Computed values

* In2Sb2S3Te3 in P2/m: rev-vdW-DF2 calculated energy gap 0.00 eV
* AsHgSb in No. 156, biaxial ε∥ = +1%, (0001) plane: LDA (remark: doubtful: it relaxed to a cell whose proportions differ from the given one's by over 8%) volume 24.3 Å^3/atom
* pyrite palladium diselenide, uniaxially strained by -1% along [010]: LDA+SOC volume 18.9 Å^3/atom [lab value: unstrained PdSe2 (Pbca): volume = 21.20 Å³/atom (diffraction)]
* Cs2F6GaLi in No. 225: LDA volume 14.3 Å^3/atom [lab value: Cs2F6GaLi (P-3m1): volume = 17.20 Å³/atom (diffraction)]
* HfN4TiZr2 in No. 47: PBEsol density of states N(E) averaged over approximately EF ± 0.4 eV 0.349 states/eV per atom
* ordered AlSb0.5P0.5 in No. 122, at 1 GPa: PET-OMat-S+D3(BJ) (machine-learned potential) volume 25.1 Å^3/atom
* Ga2NP in No. 26: HSE06 vt (polycrystal) 3.878 km s⁻¹, Debye temperature derived from elastic moduli 515.2 K
* Th3P4-type La3Te4, uniaxially strained by +1% along [110]: optB88-vdW calculated energy gap 0.00 eV
* AlAu4Mg3 in No. 139: r²SCAN crystal density 10.79 g cm⁻³, mean NN distance 2.788 Å, unit cell dimension a 4.584 Å, unit cell dimension c 13.00 Å, mean distance d_avg of the 14 nearest atoms from the Au site 2.996 Å
* Co4PtTi in No. 216, biaxial ε∥ = -1%, (111) plane: OFR2 (remark: doubtful) density of states N(E) averaged over approximately EF ± 0.2 eV 1.332 states/eV per atom, spin polarisation in the vicinity of the Fermi level -71.44 %, largest local magnetic moment (spin contribution) 1.527 μB
* AlSe, sheet: r²SCAN (remark: without LO-TO splitting) highest phonon wavenumber at q = 0 (without LO–TO splitting) 461 cm-1
* ordered RbTe0.75Se0.25 in No. 6, (001) in-plane biaxial strain of +3%, no out-of-plane cell relaxation: r²SCAN (remark: doubtful) electron effective mass 0.94 m_0